{"formula": "defect pyrochlore TlNbO₃", "xc": "HSE06", "calculated band-gap energy [eV]": 1.0}
{"formula": "KSr₂Ta₃O₉", "sg": "P-3m1, trigonal", "xc": "r2SCAN", "minimum plasma frequency over polarization directions [eV]": 3.98, "second-largest principal plasma energy ħω_p as a fraction of the largest": 1, "total solar absorptance of a smooth, flat surface [%]": 37, "visible light transmittance of a film 10 nm thick [%]": 98, "plasmonic quality factor −ε1/ε2 at 633 nm": 3.91, "reflectivity R(λ = 633 nm) [%]": 78}
{"formula": "TlCuO", "sg": "P2₁/c, monoclinic", "xc": "Slack's formula on r2SCAN+U's elastic constants", "lattice thermal conductivity at 300 K from the Slack model [W m-1 K-1]": 0.1}
{"formula": "KDyS₂", "sg": "R-3m, rhombohedral", "xc": "HSE06", "remark": "4f levels left out", "calculated minimum vertical gap between the valence and conduction bands [eV]": 4.01}
{"formula": "(100)-oriented Ir₂Pt₆BeSi₃ surface", "sg": "Cmmm, orthorhombic", "xc": "r2SCAN", "surface energy per unit area [J/m^2]": 2.1}
{"formula": "Y₄NiRh₃BiTe₃", "sg": "R3m, rhombohedral", "xc": "r2SCAN+rVV10", "bulk elastic modulus [GPa]": 104}
{"formula": "HgPt₂O₆", "sg": "Pnnm, orthorhombic", "xc": "PBEsol", "net magnetic moment μ [μB per atom]": 0.0}
{"formula": "Ag₃Ge₅As₆", "sg": "I-43m, cubic", "xc": "Meep, on r2SCAN with the gap of HSE06", "WGP extinction ratio at 365 nm [dB]": 45.3, "pass-axis transmittance of the wire grid at 365 nm [%]": 61}
{"formula": "MgAl₂SiP₄", "sg": "Cm, monoclinic", "xc": "r2SCAN", "E_form [eV per atom]": -0.6}
{"formula": "Ge7Si", "sg": "P-43m", "xc": "HSE06", "calculated band-gap energy [eV]": 0.8}
{"formula": "rutile HfO₂", "xc": "PBEsol", "shear modulus G [GPa]": 103, "modulus of elasticity [GPa]": 268, "lab value": "HfO2 (P21/c): shear modulus = 109.2 GPa (powder, sonic resonance at room temperature); HfO2 (monoclinic, P21/c): Young's modulus = 240 GPa (298 K)"}
{"formula": "TiBeSi", "sg": "Pnma, orthorhombic", "xc": "r2SCAN", "mean atomic volume [Å^3/atom]": 12}
{"formula": "ReAsSe", "sg": "Pmn2₁, orthorhombic", "xc": "r2SCAN+rVV10", "mass density [g/cc]": 10.64, "energy above the lowest-energy combination of other phases [meV per atom]": 96, "cohesive energy of the solid [eV per atom]": 4.78, "density of states at the Fermi energy [per eV per atom]": 0.03}
{"formula": "Li₂AuPO₄", "sg": "Pmn2₁, orthorhombic", "xc": "a calculation of effective masses (r2SCAN on HSE06's structure, without spin-orbit coupling)", "magnitude of the exchange splitting of the conduction band edge [eV]": 0.00, "vertical energy gap from the conduction band edge to the next band up [eV]": 1.48, "minimum splitting between the top two valence bands near the VBM [eV]": 0.00, "minimum eigenvalue of the hole effective-mass tensor [mₑ]": 0.92, "hole effective mass in the heaviest direction [mₑ]": 5.27, "splitting between the spin-up and spin-down valence band maxima [eV]": 0.00}
{"formula": "BaTeO₃", "sg": "R3m, rhombohedral", "xc": "r2SCAN", "remark": "without LO-TO splitting", "top zone-centre optical mode [cm-1]": 643, "lab value": "BaTeO3 (P21/m): highest zone-centre phonon = 750 cm⁻¹ (infrared absorption)"}
{"formula": "SrPd₃O₄", "sg": "Pm-3n, cubic", "xc": "HSE06", "net magnetic moment μ [μB per atom]": 0.0}